DFT results

1. Co$_6$Cu [R$\bar{3}$m, no. 166]: GGA-PBEsol density of states within about 0.2 eV of the Fermi level 0.966 states/eV per atom, spin polarisation near the Fermi level -67.34 %, largest spin moment on one atom 1.655 μB
2. ordered ScGa$_{0.5}$Al$_{0.5}$O$_3$ [P$\bar{6}$m2, no. 187], uniaxially strained by +1.6% along [0001]: GGA-PBEsol mean transverse strain -0.457 %
3. ordered Mg$_{0.5}$Cd$_{0.5}$Se$_{0.25}$Te$_{0.75}$ [Fmm2, no. 42], biaxially strained by +1.6% in the (001) plane: PET-OMAD-S+D3(BJ) (machine-learned potential) volume 31.0 Å³/atom
4. sinoite (Si$_2$N$_2$O), biaxially strained by -3% in the (001) plane: GGA-PBEsol volume 11.3 Å³/atom [experiment: unstrained Si2N2O (Cmc21): volume 11.70 Å³/atom (diffraction)]
5. NiSi$_2$ [Fm$\bar{3}$m, no. 225]: GGA-PBEsol volume 13.0 Å³/atom [experiment: volume 13.17 Å³/atom (diffraction)]
6. fcc Cu: GGA-PBEsol density of states within about 0.2 eV of the Fermi level 0.296 states/eV per atom, mean Fermi velocity 10.96 10⁵ m/s, shear modulus (Hill average) 58.55 GPa, Young's modulus (Hill average) 157.0 GPa, elastic constant C11 204.3 GPa, elastic constant C12 144.5 GPa [experiment: shear modulus 48.3 GPa (293 K, 99.9% purity), Young's modulus 125 GPa (fcc), C11 168.4 GPa (single crystal, 300 K, adiabatic), C12 121.4 GPa (fcc)]
7. LaTeCl [P4/nmm, no. 129], uniaxially strained by -2.4% along [110]: GGA-PBEsol hole mass (harmonic mean over directions) 0.367 m_e, energy relative to the unstrained cell 5.559 meV/atom, uniaxial stress, positive in tension -2.733 GPa
8. TlGaSeTe [P$\bar{6}$m2, no. 187]: r2SCAN+rVV10 volume 30.7 Å³/atom